Computed values

When RuLa2LiO6 (P21/c) is measured, a = 5.553, b = 5.601 Å (295 K, powder X-ray diffraction, on the paper's own axes). At the DFT (PBE) level, RuLa2LiO6 in P21/c (-1.5% uniaxial strain along [010]) (remark: not the ground state) shows a cell length a of 5.584 Å, a cell length b of 5.692 Å, a c of 9.667 Å, a volumetric mass density of 6.373 g/cm³, a nearest-neighbor distance averaged over all atoms of 2.070 Å and a shortest center-to-vertex distance in the Ru coordination polyhedron of 1.967 Å.

According to r2SCAN meta-GGA, Zn3CdSe2Te2 in Pm (at 0.5 GPa) has a calculated smallest direct gap of 1.151 eV.

At the PET-MAD-S 1.6 (machine-learned potential) level, an atomically thin sheet of TeMoO6 shows a softest optical mode frequency at q = 0 (negative if unstable) of 75.74 1/cm.

According to DFT (PBEsol), Zr3SiO8 in Amm2 (on the lattice of Zr3TiO8) has a nearest-neighbor distance averaged over all atoms of 1.940 Å and a mean Si-site bond distance (CN = 4) of 1.856 Å.

At the DFT (PBEsol) level, an atomically thin sheet of cadmium(II) iodide (+1.5% biaxial strain in its plane) shows a nearest-neighbor distance averaged over all atoms of 2.988 Å, a thickness t measured between outermost atomic centres of 3.353 Å, a shortest center-to-vertex distance in the Cd coordination polyhedron of 2.988 Å and a d_max from Cd to its first coordination shell of 2.988 Å.

According to PBE+D3(BJ), arsenic tritelluride in C2/m (-0.8% uniaxial strain along [100]) has a softest optical mode frequency at q = 0 (negative if unstable) of 47.32 1/cm.

At the DFT (PBE) level, Pb2SbI in P4/mmm shows an E_form of -0.16 eV/atom.

According to DFT (PBE), scandium tantalate in Cmc21 has a conduction-band effective mass of 2.07 m₀.

According to DFT (PBE), CdSnO3 in R32 (+1.6% biaxial strain in the (11-20) plane) (remark: doubtful) has a hole effective mass mh* harmonically averaged over directions of 1.570 m₀.

According to r2SCAN meta-GGA, MnCd3Se4 in Pmm2 has an E_form of -0.81 eV/atom.

At the DFT (PBEsol) level, Pb3Sn2Ge5 in I-4m2 shows a volumetric mass density of 6.683 g/cm³, a nearest-neighbor distance averaged over all atoms of 2.695 Å, a cell length a of 4.410 Å, a c of 31.24 Å and a mean Pb-site bond distance (CN = 4) of 2.725 Å.

At the r²SCAN+rVV10 level, Ti8CN3 in C222 (at 12 GPa) shows a density of states within about 0.4 eV of the Fermi energy of 0.440 states/eV per atom.